Calculated properties

Calculations on Fe4PtPdNi2 (space group Pmm2) (-1.5% biaxial strain in the (100) plane) with DFT (PBEsol) yield a volume of 12 Å³/atom.
In experiments on SrTiO3 (Pm-3m), the volume is 11.91 Å³/atom (diffraction). With PET-OMat-S+D3(BJ) (machine-learned potential), we obtain for cubic SrTiO3 (space group Pm-3m) a volume of 12 Å³/atom.
With PET-MAD-S 1.6 (machine-learned potential), we obtain for TiGeO4 (space group Cmmm) (-2% biaxial strain parallel to (100)) a volume of 10 Å³/atom.
In the lab, BaTiO3 (P4mm) at ambient pressure shows a volume of 12.86 Å³/atom (diffraction). Calculations on tetragonal BaTiO3 (space group P4mm) (at 8 GPa) with rigid-ion Morse (force field) yield a volume of 12 Å³/atom.
With DFT (PBEsol), we obtain for Lu4IrAuAg2 (space group R-3m) (-2.4% axial strain in the [0001] direction) a volume of 20 Å³/atom.
Calculations on TaW3C2 (space group P6_3/mmc) (at a pressure of 8 GPa) with CHGNet 0.3.0 (machine-learned potential) yield a volume of 13 Å³/atom.
In the lab, PtSn2 (Fm-3m) shows a volume of 22.19 Å³/atom (diffraction). Calculations on fluorite-type PtSn2 with SCAN yield a volume of 22 Å³/atom.
Measurements on ZnSe (F-43m) find a volume of 22.76 Å³/atom (diffraction). Calculations on zinc-blende ZnSe (space group F-43m) with DFT (PBEsol) yield a volume of 22 Å³/atom.
Calculations on ilmenite ZnSnO3 (+1% biaxial strain parallel to (10-10)) with DFT (PBEsol) yield a volume of 12 Å³/atom.
When AlN (P63mc) is measured, the volume is 10.43 Å³/atom (diffraction). With DFT (PBE), we obtain for AlN (space group P-6m2) a volume of 9 Å³/atom.
Calculations on Pt4AgCuIn2 (space group P4/mmm) (-3% axial strain in the [110] direction) with MACE-MPA-0 (machine-learned potential) yield a volume of 16 Å³/atom.
Calculations on ordered Ge0.4Si0.6 (space group C2/m) (+1% biaxial strain parallel to (001)) with PET-MAD-S 1.6 (machine-learned potential) yield a volume of 21 Å³/atom.